Computed values

Crystal; Space group; Case; experiment; Functional; Remark; Result
MgCu2SnTe4; P-42m; iodine substituting for tellurium (I_Te), substituted fraction x = 1/16; -; DFT-r2SCAN; -; "unit cell dimension a 6.243 Å; lattice parameter c 6.237 Å; ⟨dNN⟩ (dopant site, 4-fold coordination) 2.904 Å; relative change in volume per atom 1.381 %"
MgTi2Ir2Co2Al; P-4m2; neutral cobalt-on-magnesium antisite defect (Co_Mg), calculated in a cell of 32 atoms; -; GAM; -; "average DOS within approximately ±0.4 eV of the Fermi level 0.541 states/eV per atom; spin polarization near the Fermi level 14.82 %; net spin magnetisation per cell 7.913 Bohr magnetons; max. atomic spin moment ms 2.000 Bohr magnetons"
Cd2Hg4STe5; P3m1; neutral sulfur-on-tellurium antisite defect (S_Te) (site 5 of 5), calculated in a cell of 36 atoms; -; DFT-HSE06; -; calculated gap between the highest occupied and lowest unoccupied levels 0.000 eV
V4MnAl; P4/mmm; (110) surface plane, 4.2 Å thick; -; DFT-HSE06; -; WF 4.58 eV
γ-gallium selenide; -; rhenium substituting for gallium (Re_Ga) (site 2 of 2), 7.14% Re doping; undoped GaSe (R3m): band gap = 2.1 eV (Photoluminescence); DD-RSH-CAM; -; "calculated largest gap near EF 1.710 eV; calculated gap between the highest occupied and lowest unoccupied levels 1.710 eV"
MgAs2; I4122; lithium substituting for magnesium (Li_Mg), substituted fraction x = 1/16; -; DFT-PBEsol; -; substitution energy E_sub 0.89 eV
Sc2AlNbO7; Cm; neutral O vacancy (site 2 of 5), 33-atom cell; -; DFT-HSE06; -; maximum atomic displacement in the host lattice 0.164 Å
AuAgF6; P312; neutral Cu interstitial, 24-atom cell; -; DFT-PBEsol; -; "net spin magnetisation per cell 0.968 Bohr magnetons; max. atomic spin moment ms 0.428 Bohr magnetons"
ZrP2O6F2; P-3m1; sheet, 3 layers; -; rVV10; -; E_vac − E_CBM 3.95 eV
ScNbC2; P63/mmc; (11-20) surface plane, 8.0 Å thick; -; BLYP; -; WF 2.83 eV
IrAlF6; R-3; -; -; vdW-DF2; doubtful; harmonic average of the effective mass of holes over crystal directions 7.116 mₑ
In5P3As2; R-3m; (11-20) surface plane, 5.8 Å thick; -; BEEF-vdW; doubtful: it includes the strain energy of another functional's geometry; γ_surf 0.52 J/m²